DFT results

Task: estimate the HSE12s result for rhombohedral nickel trifluoride (R-3c).
Answer: average volume per atom 11.5 A^3/atom

Q: What does DFT (LDA) give for zinc-blende SiGe (F-43m) (+1.2% uniaxial strain along [001])?
A: The average volume per atom is 20.9 A^3/atom.

Task: estimate the hybrid DFT (HSE06) result for NaLiH4O2BrI (Pm) (at 2 GPa).
Answer: average volume per atom 14.7 A^3/atom

Task: estimate the PET-OMat-S (machine-learned potential) result for Cu5In (C2/m) (+3% biaxial strain in the (001) plane).
Answer: average volume per atom 13.9 A^3/atom

Task: estimate the hybrid DFT (HSE06) result for Ta<sub>6</sub>MoRh (Cmmm).
Answer: average volume per atom 17.0 A^3/atom

Q: What does rVV10 give for BiSbTe<sub>3</sub> (P2/m)?
A: The average volume per atom is 35.2 A^3/atom.

Q: What does DFT (r2SCAN) give for Cs<sub>2</sub>KRbPt<sub>2</sub>C<sub>4</sub> (Cm)?
A: The average volume per atom is 27.4 A^3/atom.

Q: What does DFT-PBEsol give for pilsenite (Bi<sub>4</sub>Te<sub>3</sub>)?
A: The average volume per atom is 33.7 A^3/atom.
As measured, it has a volume of 34.22 Å³/atom (diffraction).

Task: estimate the r²SCAN+D3(BJ) result for Zr<sub>3</sub>TiN (Pm-3m).
Answer: average volume per atom 17.9 A^3/atom

Q: What does PET-OMat-S (machine-learned potential) give for Hg4Se3S (P-43m)?
A: The average volume per atom is 29.8 A^3/atom.

Task: estimate the optB88-vdW result for Ba<sub>3</sub>SrO<sub>4</sub> (Cmmm).
Answer: average volume per atom 20.4 A^3/atom

Q: What does OFR2 give for RuCuGaAl (F-43m)?
A: The average volume per atom is 13.1 A^3/atom.

Task: estimate the TM result for BaMgPt2Al (I-4m2).
Answer: average volume per atom 21.3 A^3/atom

Task: estimate the rVV10 result for Bi<sub>2</sub>SSe<sub>2</sub> (C2/m).
Answer: average volume per atom 29.8 A^3/atom

Q: What does r²SCAN+SOC give for V<sub>4</sub>NbC<sub>4</sub> (I4/m)?
A: The average volume per atom is 10.3 A^3/atom.

Task: estimate the DFT (r2SCAN) result for hexagonal MnCoGe (P63/mmc) (+0.8% biaxial strain in the (10-10) plane).
Answer: average volume per atom 12.9 A^3/atom